DFT results

NaNO3 (R3m) by DFT-r2SCAN => volume 11.9 Å3/atom; vs expt.: NaNO3 (R-3c): volume = 12.69 Å³/atom (diffraction)
tetragonal ScMgSn2 (P4/mmm) by DFT-r2SCAN => net magnetic moment μ 0.00 μB per atom